{"compound": "tetragonal GaZr₂GeTe₂", "space_group": "#115", "method": "r2SCAN meta-GGA", "V/N [Å^3/atom]": 21.8}
{"compound": "monoclinic K₂CdSnS₄", "space_group": "#5", "method": "r2SCAN meta-GGA", "V/N [Å^3/atom]": 28.7}
{"compound": "monoclinic SnGeI₄", "space_group": "#11", "method": "rev-vdW-DF2", "V/N [Å^3/atom]": 38.8}
{"compound": "orthorhombic LiInI", "space_group": "#63", "method": "r2SCAN+rVV10", "V/N [Å^3/atom]": 28.6}
{"compound": "triclinic SrCrF₆", "space_group": "#2", "experiment": "SrCrF6 (R-3m): volume = 12.52 Å³/atom (diffraction)", "method": "r2SCAN+U", "V/N [Å^3/atom]": 12.3}
{"compound": "hexagonal ScNbB₄", "space_group": "#191", "method": "r2SCAN meta-GGA", "V/N [Å^3/atom]": 9.5}
{"compound": "hexagonal Zr₅NiPb₃", "space_group": "#193", "method": "r2SCAN meta-GGA", "V/N [Å^3/atom]": 21.8}
{"compound": "half-Heusler YAuPb", "experiment": "volume = 25.39 Å³/atom (diffraction)", "method": "DFT (PBE)", "V/N [Å^3/atom]": 26.8}
{"compound": "RbPd2Se3", "space_group": "R-3m", "method": "r2SCAN+rVV10", "V/N [Å^3/atom]": 25.9}
{"compound": "KCu2Se2", "space_group": "I4/mmm", "experiment": "KCu2Se2 (Fmmm): volume = 21.91 Å³/atom (diffraction)", "method": "rev-vdW-DF2", "V/N [Å^3/atom]": 21.2}
{"compound": "monoclinic CaLa₃Si₂I₄", "space_group": "#6", "method": "r2SCAN meta-GGA", "V/N [Å^3/atom]": 33.5}
{"compound": "cubic Sn₈P₇S", "space_group": "#225", "method": "r2SCAN meta-GGA", "V/N [Å^3/atom]": 21.8}